Co₂Fe₂SbAs (F4̄3m, no. 216); DFT-PBE; atomic volume: 14.9 Å3/atom
Ba₂SI₂ (Ibam, no. 72), +3% axial strain along [010] at fixed cross-section; DFT-PBE; average nearest-neighbor distance: 3.251 Å; min. Ba–1NN distance: 3.002 Å; maximum distance from Ba to its first-shell neighbors: 3.002 Å
PtTi₂ZrSi₄ (Pm, no. 6), -0.5% (001) biaxial strain; PET-OMat-S (machine-learned potential); atomic volume: 15.8 Å3/atom
spinel silicon nitride; revTPSS (remark: doubtful); hole effective mass (harmonic mean over directions): 0.759 m_e
aluminum (Fm3̄m, no. 225); DFT (r2SCAN); atomic volume: 15.9 Å3/atom; vs lab value: volume = 16.41 Å³/atom (diffraction)
WMo3S5Se3 (Pm), +1% uniaxial strain along [010]; GFN1-xTB (tight binding) (remark: doubtful: it relaxed to a cell whose proportions differ from the given one's by over 8%); E_strain: 0.810 meV/atom; uniaxial stress (tension positive): 1.393 GPa
Zr2N (P42/mnm), +3.6% uniaxial strain along [001]; AM05; calculated VBM–CBM gap: 0.00 eV
Ti3Si (P42/n); r2SCAN+SOC; N(E) within ~0.4 eV of EF: 1.049 states/eV per atom
TaNbMo2Ir4Si4 (Pm); rSCAN; magnetic moment: 0.12 μ_B/atom
diamond-cubic Ge (Fd-3m); hybrid DFT (HSE06); calculated VBM–CBM gap: 0.39 eV
h-MgO (P63/mmc), +2.25% uniaxial strain along [0001]; DFT-PBE; calculated VBM–CBM gap: 3.19 eV; vs lab value: unstrained MgO (rock-salt, Fm-3m): band gap = 8.0 eV (approximate value)
ZnCdMg₂S₄ (P3m1, no. 156); DFT-PBEsol; K0: 63 GPa